| crystal | space group | case | functional | remark | result | expt. |
|---|---|---|---|---|---|---|
| GeC2O6 | C2 | - | DFT (PBE) | - | hole conductivity effective mass (directional harmonic mean) 2.059 m_e; VRH shear modulus G 75.22 GPa; VRH Young's modulus 187.0 GPa; Poisson's ratio νH in the Hill approximation 0.243; speed of sound (longitudinal, polycrystalline) 7.605 km s⁻¹ | - |
| L12 Pt₃Mn | - | - | MS2 | - | average volume per atom 15 Å³/atom | volume 14.80 Å³/atom (diffraction) |
| hexagonal tantalum nitride (TaN) | P-62m, hexagonal | (0001)-plane biaxial strain: +2% | DFT (PBEsol) | - | lattice parameter along the a axis 5.280 Å; c 2.868 Å; ρ 14.03 g/cm3; mean NN distance 2.099 Å; shortest bond length from N to its first coordination sphere 2.063 Å; longest N–neighbour distance in the first coordination sphere 2.171 Å | unstrained TaN (ε, hexagonal, P-62m): a = 5.191, c = 2.906 Å, density 14.3 g/cm³ |
| MnFe2Pd4Pt5 | Pmm2 | +2% uniaxial strain along [010], other dimensions held | DFT (PBEsol) | - | net magnetization 1.1 μ_B/atom | - |
| monoclinic ordered Hf₀.₅Zr₀.₅O₂ | Pc, monoclinic | - | PET-OMat-S (machine-learned potential) | - | average volume per atom 12 Å³/atom | - |
| rhombohedral ordered Sc₀.₈Al₀.₂N | R-3m, rhombohedral | -1.2% uniaxial strain parallel to [0001] | DFT (PBEsol) | - | average volume per atom 11 Å³/atom | - |
| SnCdSe₂ | - | 2D sheet, same cell size and shape as SnHgSe₂ | DFT (r2SCAN) | - | calculated smallest valence-to-conduction band gap at the same k-point 2.114 eV | - |
| 2H-tungsten diselenide | P6₃/mmc, hexagonal | -1.5% uniaxial strain parallel to [0001] | PBE+D3(BJ) | - | total (electronic + ionic) dielectric constant 14 | unstrained WSe2 (P63/mmc): static permittivity 9 (along c) |
| tetragonal InNaO | P4/mmm, tetragonal | - | DFT (PBEsol) | - | density of states N(E) averaged over approximately EF ± 0.2 eV 0.218 states/eV per atom | - |
| orthorhombic ordered Si₀.₅Ge₀.₅ | Pmma, orthorhombic | under biaxial strain of -3% in the (100) plane, other dimensions fixed | GFN1-xTB (tight binding) | without LO-TO splitting | maximum zone-center phonon frequency (no LO-TO splitting) 481 cm-1 | Si0.5Ge0.5 (diamond-type random alloy, Fd-3m): highest zone-centre phonon 490 cm⁻¹ (film, 300 K, Raman scattering) |
| tetragonal PbZnCdSn₂S₅ | I4mm, tetragonal | - | PET-OMAD-S (machine-learned potential) | without LO-TO splitting | maximum zone-center phonon frequency (no LO-TO splitting) 322 cm-1 | - |
| Zr2CN | C2/m | -2.4% uniaxial strain along [010] | DFT (LDA) | - | density of states N(E) averaged over approximately EF ± 0.4 eV 0.283 states/eV per atom; applied uniaxial stress (σ > 0 for tension) -10.33 GPa | - |